Computed values

Crystal	Symmetry	Case	Functional	Remark	Result	experimental value
Zn3Cd5S4Se2Te2	Cm	-	mBJ	-	average electron effective mass 0.22 m₀	-
GaPO4	I-4	(100) surface, 9.9 Å film	WC	-	theoretical minimum direct energy gap 3.311 eV	bulk GaPO4 (P3121): band gap = 7.1 eV
VF2	P42/mnm	-	SevenNet-l3i5 (machine-learned potential)	-	cell volume per atom 13 Å3/atom	volume = 12.44 Å³/atom (diffraction)
YSc2In2N5	Immm	silicon substituting for nitrogen (next to 2 In and 4 Sc), x_Si = 10%	GGA-PBE	doubtful	net spin magnetization integrated over the cell 0.244 μB; maximum site-projected spin moment 0.054 μB	-
In4As3Sb	Amm2	Sn substituting for As (site 2 of 2), 8.33% Sn	GGA-PBEsol	-	a-axis lattice constant 4.406 angstrom; b-axis length 8.740 angstrom; unit cell dimension c 12.54 angstrom; average distance from the impurity site to the 4 nearest atoms 2.784 angstrom; lattice volume change on a per-atom basis 1.210 %	-
orthorhombic ZnGeN2	Pna21	(100) surface, 8.3 Å film	GGA-PBE	-	average nearest-neighbour interatomic distance 1.860 angstrom; z_max − z_min of the slab's atomic positions 6.708 angstrom; smallest interatomic separation 1.785 angstrom	-
MnCdV2O7	C2	-	LDA	not the ground state	cell volume per atom 12 Å3/atom	-
FeB-type HfSi(100) surface	Pnma	slab thickness = 10.2 Å	r2SCAN+rVV10	doubtful: it includes the strain energy of another functional's geometry	surface energy per unit area 2.8 J/m^2	-
TiSnS2Se2	P3m1	-	GGA-PBE	-	theoretical HOMO-LUMO energy gap ΔEHL 0.092 eV	-
NiFe(11-20) surface	P-6m2	slab thickness = 8.6 Å	GGA-PBEsol	doubtful	spin polarization around the Fermi energy -70.64 %	-
Hf4CoIr3Sb4	P-43m	tellurium substituting for antimony, sublattice concentration 1/8	PET-OMAD-S (machine-learned potential)	-	ΔE_sub 0.7 eV	-
ordered MgI1.25Br0.75	-	2D slab	LDA	-	electron affinity χ 2.9 eV	-
ordered Mg0.5Zn0.5SnO3	R3	-	rigid-ion Morse (force field)	-	bulk modulus K 158 GPa	-
AlB2-type ZrB2(11-20) surface	-	slab thickness = 7.9 Å	r²SCAN	-	surface energy per unit area 3.5 J/m^2	-
InAl5N6	Cm	neutral missing aluminum atom (site 5 of 5), supercell size: 36 atoms	LAK	-	net spin magnetization integrated over the cell 3 μB; maximum site-projected spin moment 0.511 μB	-
α-quartz SiO2	P3221	(0001) surface, 5.5 Å film	HSE06@PBE	-	theoretical Eg 5.4 eV	bulk SiO2 (quartz, P3121): band gap = 9.0 eV (approximate)
ZrSnSe4	P2/m	antimony substituting for tin, biaxial ε∥ = -3% in (100) (parent hex. {0001}), 1/4 substitution	PBE+D3(BJ)	-	ΔE_sub 0.4 eV	-
ordered Hf0.25Zr0.5Ti0.25O2	Cmmm	lanthanum substituting for zirconium, x_La = 12.5%	r²SCAN	-	theoretical largest gap near EF 2.972 eV; theoretical HOMO-LUMO energy gap ΔEHL 0.000 eV	-
bcc Fe	-	-	GGA-PBEsol	-	N(E) within ~0.2 eV of EF 0.959 states/eV per atom; Fermi velocity averaged over the Fermi surface 4.001 10⁵ m/s; spin polarization around the Fermi energy 47.65 %; maximum site-projected spin moment 2.179 μB	ordered moment = 2.18 μB (for Fe, spin moment, 3d plus 4s, neutron diffraction)
ordered Zn0.25Hg0.75S	P-43m	-	PET-OMat-S (machine-learned potential)	-	ΔHf -0.3 eV atom⁻¹	-
Fe2CoNi(110) surface	Pmmm	slab thickness = 4.1 Å	MACE-MPA-0 (machine-learned potential)	-	surface energy per unit area 2.0 J/m^2	-
A15 Cr3Si	-	-	GGA-PBE	-	N(E) within ~0.4 eV of EF 0.706 states/eV per atom	-
ordered InSe0.75S0.25	C2/m	-	PET-OMAD-S+D3(BJ) (machine-learned potential)	-	ΔHf -0.5 eV atom⁻¹	-
zinc-blende CdSe	F-43m	(110) surface, 8.8 Å film	GGA-PBE	-	surface energy per unit area 0.3 J/m^2	-
MgSiP2	R-3m	(10-10) surface, 4.1 Å film	GGA-PBE	-	surface energy per unit area 0.7 J/m^2	-
AsNbO4	Pna21	-	SevenNet-0 (machine-learned potential)	-	ΔHf -2.0 eV atom⁻¹	-
Ge5C	P-62m	arsenic substituting for carbon, x_As = 16.7%	GGA-PBE	-	a-axis lattice constant 6.687 angstrom; unit cell dimension c 6.228 angstrom; average distance from the dopant site to its nearest neighbor 2.015 angstrom; lattice volume change on a per-atom basis 4.478 %	-
ZrTi2N3	P-3m1	Ta substituting for Zr, 1 in 4	GGA-PBEsol	-	N(E) within ~0.4 eV of EF 0.378 states/eV per atom	-
ordered GaTe0.25Se0.75	P2/m	2D slab, 1-layer	PBE+D3(BJ)	-	average nearest-neighbour interatomic distance 2.491 angstrom; separation of the outermost nuclei along the surface normal 5.003 angstrom; a-axis lattice constant 3.860 angstrom; b-axis length 6.659 angstrom	-
InGaAlN3	P3m1	germanium substituting for aluminum, sublattice concentration 1/4	GGA-PBE	-	theoretical largest gap near EF 0.300 eV; theoretical HOMO-LUMO energy gap ΔEHL 0.000 eV	-
BAs	P-6m2	2D slab, 1-layer	rev-vdW-DF2	-	average nearest-neighbour interatomic distance 1.956 angstrom; separation of the outermost nuclei along the surface normal 0.000 angstrom; a-axis lattice constant 3.388 angstrom	-
2H-WSSe	P63mc	2D slab, 3-layer slab	r²SCAN	doubtful	electron affinity χ 3.4 eV	-